First-principles data

Task: estimate the r2SCAN+rVV10 result for rock salt ZnO with uncompensated vacancies on 6.25% of the O sites (σ = 0, Zn48O45 supercell) (remark: not checked against measurements; an electronic state is unsure).
Answer: a-axis lattice constant 4.245 angstrom

Q: What does DFT (LDA) give for polar orthorhombic (Pca21) Hf0.5Zr0.5O2 with Y on 12.5% of the cation sites and Nb on 12.5% of the cation sites (stress-free, one quasi-random Hf12Zr12Y4Nb4O64 cell) (remark: not checked against measurements)?
A: The a-axis lattice constant is 5.208 angstrom, the unit-cell parameter b is 5.014 angstrom and the unit-cell parameter c is 5.035 angstrom.

Q: What does DFT-PBEsol give for Y-doped, O-deficient anatase TiO2 (2 Y_Ti + 1 V_O in 16 f.u.) (relaxed to zero stress, lowest-energy configuration sampled, SG P1, axes as in ideal anatase, a ≤ b) (remark: not checked against measurements; the anatase cell is probably only metastable)?
A: The a-axis lattice constant is 3.801 angstrom, the b lattice parameter is 3.808 angstrom, the c-axis length is 9.912 angstrom, the unit-cell volume per formula unit (V/Z) is 35.87 Å3 and the largest deviation of α, β or γ from 90° is 0.1 °.

Task: estimate the DFT-r2SCAN result for hexagonal molybdenum monophosphide (P-6m2, #187).
Answer: cell parameter a 3.235 angstrom and c-axis length 3.181 angstrom
When MoP (P-6m2) is measured, a = 3.23, c = 3.2 Å (WC type).

Task: estimate the DFT-PBEsol result for wurtzite AlN co-doped with Mg (16.7% of cation sites) and Si (16.7% of cation sites) ((0001) film, +1% biaxial strain, one Al32Mg8Si8N48 SQS) (remark: not checked against measurements).
Answer: a-axis lattice constant 3.157 angstrom and unit-cell parameter c 4.961 angstrom

Q: What does DFT-r2SCAN give for hexagonal SnAuLa (P6_3mc, #186)?
A: The cell parameter a is 4.760 angstrom and the c-axis length is 8.074 angstrom.
In the lab, it shows a = 4.738, c = 7.863 Å (LiGaGe-type hexagonal, single crystal, 296 K, single-crystal XRD).

Task: estimate the DFT-r2SCAN result for h-BN-like AlN with 8.33% In substitution on the cation sublattice, layers constrained to be planar (film constrained in plane to the (0001) net of the wurtzite phase, equibiaxial strain +3%, alloy modeled by one Al44In4N48 SQS) (remark: not checked against measurements).
Answer: a-axis lattice constant 3.236 angstrom and unit-cell parameter c 4.370 angstrom

Task: estimate the r2SCAN+rVV10 result for rutile-phase TiO2 containing 2 Ga in place of Ti and 1 vacant O site per 8 formula units (most stable arrangement found, (110)-oriented film, +2% in-plane biaxial strain, P1 symmetry, axes of the ideal rutile cell, a ≤ b) (remark: not checked against measurements; for one orientation of the dopants).
Answer: a-axis lattice constant 4.589 angstrom, b lattice parameter 4.602 angstrom, c-axis length 3.034 angstrom, unit-cell volume per formula unit (V/Z) 32.03 Å3 and largest deviation of α, β or γ from 90° 0.2 °

Q: What does DFT-r2SCAN give for polar Pca2₁ ZrO2 with cation-site fractions of 12.5% Al and 12.5% Ta (no applied stress, one SQS realization with cell contents Zr24Al4Ta4O64) (remark: not checked against measurements)?
A: The a-axis lattice constant is 5.340 angstrom, the unit-cell parameter b is 4.984 angstrom and the unit-cell parameter c is 5.056 angstrom.

Q: What does DFT-r2SCAN give for orthorhombic AlLu (Pbcm, #57) (axis convention c < a < b)?
A: The cell parameter a is 5.713 angstrom, the b-axis lattice constant is 11.123 angstrom and the c-axis length is 5.483 angstrom.

Task: estimate the DFT (LDA) result for rock salt GaN with Ca on 8.33% of the cation sites and Ta on 4.17% of the cation sites (stress-free, one quasi-random Ga42Ca4Ta2N48 cell) (remark: not checked against measurements).
Answer: a-axis lattice constant 4.256 angstrom

Q: What does r2SCAN+rVV10 give for wurtzite GaN co-doped with Mg (37.5% of cation sites) and W (12.5% of cation sites) (no applied stress, one SQS realization with cell contents Ga24Mg18W6N48) (remark: not checked against measurements)?
A: The a-axis lattice constant is 3.297 angstrom and the unit-cell parameter c is 5.190 angstrom.

Task: estimate the DFT-HSE06 result for ZrO2 (polar orthorhombic, No. 29) doped with La on 3.12% of cation sites and Cl on 1.56% of anion sites (no applied stress, one SQS realization with cell contents Zr31LaO63Cl) (remark: not checked against measurements).
Answer: a-axis lattice constant 5.303 angstrom, unit-cell parameter b 5.096 angstrom and unit-cell parameter c 5.114 angstrom

Q: What does DFT-HSE06 give for polar orthorhombic (Pca21) HfO2 with Si on 3.12% of the cation sites and uncompensated vacancies on 1.56% of the O sites (stress-free, one quasi-random Hf31SiO63 cell) (remark: not checked against measurements)?
A: The a-axis lattice constant is 5.249 angstrom, the unit-cell parameter b is 5.015 angstrom and the unit-cell parameter c is 5.035 angstrom.

Q: What does DFT-PBEsol give for rock salt Al0.83Sc0.17N with Ga on 16.7% of the cation sites (stress-free, one quasi-random Al32Sc8Ga8N48 cell)?
A: The a-axis lattice constant is 4.160 angstrom.

Task: estimate the DFT (LDA) result for rutile-phase TiO2 containing 2 Al in place of Ti and 1 vacant O site per 16 formula units (lowest arrangement found, (110) film at -1% biaxial strain, space group Fmm2, the ideal rutile cell's axes a ≤ b) (remark: not checked against measurements; the rutile cell can't hold a distortion that may lower it; for one orientation of the dopants).
Answer: a-axis lattice constant 4.528 angstrom, b lattice parameter 4.528 angstrom, c-axis length 2.883 angstrom, unit-cell volume per formula unit (V/Z) 29.54 Å3 and largest deviation of α, β or γ from 90° 2.0 °